Q: What does PET-MAD-S 1.6 (machine-learned potential) give for PdGeS (Pca2_1, No. 29)?
A: The mean atomic volume is 17.3 Å^3/atom.

Task: estimate the hybrid DFT (HSE06) result for Ti3V2N4 (C2/m) (at 4 GPa).
Answer: mean atomic volume 9.6 Å^3/atom

Task: estimate the DFT (r2SCAN) result for WAu4 (I4/m).
Answer: mean atomic volume 17.0 Å^3/atom

Q: What does DFT (r2SCAN) give for Bi4SiS4 (Cc)?
A: The mean atomic volume is 29.4 Å^3/atom.

Task: estimate the DFT (r2SCAN) result for MgCd6Te7 (R3m).
Answer: mean atomic volume 35.0 Å^3/atom

Task: estimate the PET-OMat-S (machine-learned potential) result for W2MoCrN4 (P-62m, No. 189).
Answer: mean atomic volume 9.7 Å^3/atom

In experiments on unstrained WAlO4 (C2/m), the volume is 9.78 Å³/atom (diffraction).
Task: estimate the MACE-MPA-0 (machine-learned potential) result for WAlO4 (Cmmm) (+1.5% biaxial strain in the (001) plane) (remark: doubtful: it relaxed to a cell whose proportions differ from the given one's by over 8%).
Answer: mean atomic volume 10.8 Å^3/atom

Experimentally, unstrained Ag3In (Pm-3m) has a volume of 17.79 Å³/atom (diffraction).
Q: What does SevenNet-l3i5 (machine-learned potential) give for alpha′-Ag3In (uniaxially strained by +2.4% along [110])?
A: The mean atomic volume is 19.1 Å^3/atom.

Task: estimate the SevenNet-l3i5 (machine-learned potential) result for ScAl2GaN4 (Cmmm, No. 65).
Answer: mean atomic volume 9.6 Å^3/atom

Q: What does hybrid DFT (HSE06) give for CoPtZrSi2 (F222, No. 22)?
A: The mean atomic volume is 14.4 Å^3/atom.

Q: What does PET-OMat-S (machine-learned potential) give for ordered Hf2.5Ti0.5Rh2 (P4/mmm, No. 123)?
A: The mean atomic volume is 17.9 Å^3/atom.

Q: What does DFT (r2SCAN) give for W4IrPt3 (Fmm2, No. 42) (uniaxially strained by -1.6% along [010])?
A: The mean atomic volume is 15.1 Å^3/atom.

Task: estimate the PET-OMat-S (machine-learned potential) result for SmGd2AlN (P4/mmm, No. 123).
Answer: mean atomic volume 23.0 Å^3/atom

Q: What does DFT (PBEsol) give for ordered W1.5Mo1.5Pt (P-4m2, No. 115)?
A: The mean atomic volume is 15.3 Å^3/atom.

Task: estimate the EAM (force field) result for AgCu (P2_1/m, No. 11).
Answer: mean atomic volume 14.5 Å^3/atom

Task: estimate the PET-OMat-S (machine-learned potential) result for Mn3PtPdNi7 (Pmmm, No. 47).
Answer: mean atomic volume 12.2 Å^3/atom

Task: estimate the SCAN result for Cd3SbBr3 (Pm-3m, No. 221).
Answer: mean atomic volume 28.1 Å^3/atom

Q: What does PET-OMAD-S (machine-learned potential) give for ZnAl3AsTe4 (P1, No. 1)?
A: The mean atomic volume is 28.2 Å^3/atom.

As measured, YVO4 (I41/amd) has a volume of 13.28 Å³/atom (diffraction).
Task: estimate the hybrid DFT (HSE06) result for scheelite-type YVO4 (I41/a).
Answer: mean atomic volume 11.8 Å^3/atom

Task: estimate the hybrid DFT (HSE06) result for CdSbSe2Cl (C2/m, No. 12).
Answer: mean atomic volume 27.5 Å^3/atom

Task: estimate the r2SCAN+rVV10 result for ReWCr10 (P-1, No. 2) (+2% equibiaxial strain in (001)).
Answer: mean atomic volume 12.3 Å^3/atom

Task: estimate the DFT (r2SCAN) result for Ba4ZnAg2Al (Cm, No. 8).
Answer: mean atomic volume 36.3 Å^3/atom

Q: What does mBEEF give for In2Al2PAs3 (Cmm2, No. 35) (-3% equibiaxial strain in (001))?
A: The mean atomic volume is 24.0 Å^3/atom.

Q: What does DFT (PBEsol) give for UBiTe (P4/nmm, No. 129) (+3% equibiaxial strain in (001))?
A: The mean atomic volume is 29.3 Å^3/atom.